{"compound": "Li4O", "space_group": "P-3m1, no. 164", "method": "r2SCAN", "V/N [Å3/atom]": 13.5}
{"compound": "In13P11S3", "space_group": "P3, no. 143", "method": "r²SCAN+rVV10", "V/N [Å3/atom]": 25.7}
{"compound": "SrCaSc2O5", "space_group": "P2_12_12_1, no. 19", "method": "r2SCAN", "V/N [Å3/atom]": 14.2}
{"compound": "GeBPO5", "space_group": "P-1", "method": "r²SCAN+rVV10", "V/N [Å3/atom]": 12.9}
{"compound": "anatase-type zirconia", "method": "r2SCAN", "V/N [Å3/atom]": 14.4, "observed": "ZrO2 (P21/c): volume 11.88 Å³/atom (diffraction)"}
{"compound": "Ni2Cu3Bi3", "space_group": "Cmcm, no. 63", "method": "r²SCAN+rVV10", "V/N [Å3/atom]": 17.2}
{"compound": "Ag3Ga2P3", "space_group": "P1, no. 1", "method": "r²SCAN+rVV10", "V/N [Å3/atom]": 19.1}
{"compound": "MnIrB", "space_group": "Pmc2_1, no. 26", "method": "r2SCAN", "V/N [Å3/atom]": 11.5}
{"compound": "CrAu5", "space_group": "P-3m1, no. 164", "method": "r2SCAN", "V/N [Å3/atom]": 17.2}
{"compound": "Cu2Au2TiO4", "space_group": "P2_1/m, no. 11", "method": "r²SCAN+U", "V/N [Å3/atom]": 12.2}
{"compound": "BiP2O6F", "space_group": "P-1", "method": "r²SCAN+rVV10", "V/N [Å3/atom]": 12.8}
{"compound": "GaVO3", "space_group": "C2/c", "method": "r²SCAN+U", "V/N [Å3/atom]": 10.8}
{"compound": "Na2LiTi3H3F18", "space_group": "P1", "method": "r2SCAN", "V/N [Å3/atom]": 13.3}
{"compound": "ZrGaSi2", "space_group": "Cmcm, no. 63", "method": "r2SCAN", "V/N [Å3/atom]": 17.5}
{"compound": "InAl2TiO6", "space_group": "Pna2_1, no. 33", "method": "r²SCAN+U", "V/N [Å3/atom]": 10.8}
{"compound": "Rb3PbO", "space_group": "R-3m, no. 166", "method": "r²SCAN+rVV10", "V/N [Å3/atom]": 31.6}
{"compound": "NiZr2O5", "space_group": "P2_1/c, no. 14", "method": "r²SCAN+U", "V/N [Å3/atom]": 11.1}
{"compound": "YIn4N5", "space_group": "R-3m, no. 166", "method": "r2SCAN", "V/N [Å3/atom]": 13.0}
{"compound": "PtSiSb2", "space_group": "Pca2_1, no. 29", "method": "r²SCAN+rVV10", "V/N [Å3/atom]": 21.9}
{"compound": "CaIr2O5", "space_group": "Pm, no. 6", "method": "r2SCAN", "V/N [Å3/atom]": 11.3}
{"compound": "calcium chloride", "space_group": "Pbca, no. 61", "method": "r2SCAN", "V/N [Å3/atom]": 25.1, "observed": "CaCl2 (Pnnm): volume 28.09 Å³/atom (diffraction)"}
{"compound": "CuScO3", "space_group": "R3c, no. 161", "method": "r2SCAN", "V/N [Å3/atom]": 10.4}
{"compound": "BaV6O16", "space_group": "P-1, no. 2", "method": "r²SCAN+U", "V/N [Å3/atom]": 15.0}
{"compound": "iron palladium", "space_group": "I4_1/amd, no. 141", "method": "r2SCAN", "V/N [Å3/atom]": 13.8}